{"formula": "Be3P4O13", "sg": "P4_12_12", "xc": "DD-r2SCANH", "excess of the least direct gap over the band gap by DD-r2SCANH [eV]": 0.00}
{"formula": "Mn3FeGe4", "sg": "R3", "xc": "DFT-PBE", "volume [Å³ per atom]": 13}
{"formula": "Ti2LiO4", "sg": "Imm2", "measured": "Ti2LiO4 (Fd-3m): volume 10.55 Å³/atom (diffraction)", "xc": "DFT-r2SCAN", "volume [Å³ per atom]": 10}
{"formula": "Mn3Na5O8", "sg": "C2", "xc": "r2SCAN+U", "density [g/cm³]": 4.12, "energy above competing phases [meV/atom]": 67}
{"formula": "SmKO2", "sg": "R-3m", "xc": "DFT-HSE06", "volume [Å³ per atom]": 17}
{"formula": "RuFeBa2O6", "sg": "P-6m2", "case": "double counting: following, kelvin: 600", "xc": "PBEsol+DMFT at 600 K, paramagnetic", "gap of the paramagnet by DMFT [eV]": 0.8, "paramagnet's largest lasting local moment along one axis by DMFT [μB]": 4.6, "largest instantaneous local moment along one axis by DMFT [μB]": 4.66}
{"formula": "Bi3Cd4K", "sg": "R-3m", "xc": "DFT-r2SCAN", "calculated band gap [eV]": 0.0}
{"formula": "CsCrSe2O8", "sg": "P-3", "xc": "DFT-r2SCAN", "net magnetic moment [μB per atom]": 0.0}
{"formula": "AlPt2La", "sg": "P6_3/mmc", "xc": "the RPA on formation and cohesion (on PBEsol's orbitals)", "formation energy by the RPA [eV per atom]": -1.10}
{"formula": "Zr2MgI6", "sg": "P-3m1", "xc": "r2SCAN+rVV10", "formation energy [eV per atom]": -1.1}
{"formula": "Ta4Pd2O13", "sg": "P-1", "xc": "DFT-r2SCAN", "remark": "the magnetic order is undecided", "largest atomic moment [μB]": 0.20, "magnetisation [T]": 0.02, "size of the spin polarisation at Fermi level [%]": 70, "lead of parallel spins over the best other order [meV per magnetic atom]": 1}
{"formula": "SrFeInO4", "sg": "R3m", "xc": "r2SCAN+U", "density [g/cm³]": 5.20, "energy above competing phases [meV/atom]": 149}
{"formula": "BiBa3O", "sg": "Pm-3m", "xc": "DFT-PBE", "formation energy [eV per atom]": -1.5}
{"formula": "NbTh2N3", "sg": "Immm", "xc": "DFT-r2SCAN", "net magnetic moment [μB per atom]": 0.0}
{"formula": "FeMnLiO4", "sg": "Imma", "xc": "r2SCAN+rVV10", "largest atomic moment [μB]": 3.53, "magnetisation [T]": 0.35, "lead of parallel spins over the best other order [meV per magnetic atom]": -179}
{"formula": "AlBiBaS4", "sg": "P2_1/c", "xc": "r2SCAN+rVV10", "volume [Å³ per atom]": 26}
{"formula": "LuLiGe2O6", "sg": "P-31c", "case": "compare: mixture", "xc": "DFT-PBE", "volume in PBE [Å³ per atom]": 10.48, "formation energy in PBE [eV per atom]": -2.182}
{"formula": "BeGaBS4", "sg": "I-4", "xc": "HSEsol", "volume [Å³ per atom]": 16}
{"formula": "PdCoF4", "sg": "I4_1md", "xc": "r2SCAN+U", "volume [Å³ per atom]": 13}
{"formula": "Mg2SrN2", "sg": "P-3m1", "xc": "derived from the RPA on formation and cohesion (on PBEsol's orbitals)", "formation energy per N atom by the RPA [eV]": -2.09}
{"formula": "Rh8Ru", "sg": "I4/mmm", "xc": "DFT-r2SCAN", "formation energy [eV per atom]": 0.0}
{"formula": "Sc2Be3Ga", "sg": "R-3m", "xc": "DFT-r2SCAN", "largest atomic moment [μB]": 0.14, "magnetisation [T]": 0.08, "size of the spin polarisation at Fermi level [%]": 32, "lead of parallel spins over the best other order [meV per magnetic atom]": 2}
{"formula": "RuNb4", "sg": "I4/m", "xc": "DFT-PBE", "net magnetic moment [μB per atom]": 0.0}
{"formula": "SnLi4", "sg": "R-3m", "xc": "DFT-r2SCAN", "shear modulus [GPa]": 14.7, "Young's modulus [GPa]": 37}
{"formula": "UPS", "sg": "P4/nmm", "xc": "r2SCAN, harmonic", "lowest optical phonon at Γ (negative if imaginary) by r2SCAN [cm⁻¹]": 50, "highest phonon at Γ without the LO shift by r2SCAN [cm⁻¹]": 331, "lowest phonon among the waves that double the cell (negative if imaginary) by r2SCAN [cm⁻¹]": -139, "most imaginary phonon (negative, or 0 if there is none) by r2SCAN [cm⁻¹]": -139, "top of the phonon spectrum by r2SCAN [cm⁻¹]": 331}
{"formula": "Mn3Be2N", "sg": "C2/m", "xc": "r2SCAN+rVV10", "largest atomic moment [μB]": 3.65, "magnetisation [T]": 0.00, "size of the spin polarisation at Fermi level [%]": 0.0, "lead of parallel spins over the best other order [meV per magnetic atom]": -141.1}
{"formula": "MnCrLiGe", "sg": "F-43m", "xc": "DFT-r2SCAN", "formation energy [eV per atom]": -0.2}
{"formula": "CuScS2", "sg": "I-42d", "xc": "r2SCANh", "net magnetic moment [μB per atom]": 0.0}
{"formula": "Na2CaSc2O5", "sg": "Cm", "xc": "DFT-HSE06", "calculated least direct gap [eV]": 5.70, "density [g/cm³]": 3.56}
{"formula": "PaOCl3", "sg": "P4_2/mnm", "xc": "r2SCAN+rVV10", "volume [Å³ per atom]": 26}
{"formula": "VAgLiO4", "sg": "I2_12_12_1", "xc": "DFT-r2SCAN", "formation energy [eV per atom]": -1.8}
{"formula": "TcNiBa2O6", "sg": "P6_3mc", "xc": "DFT-r2SCAN", "net magnetic moment [μB per atom]": 0.3}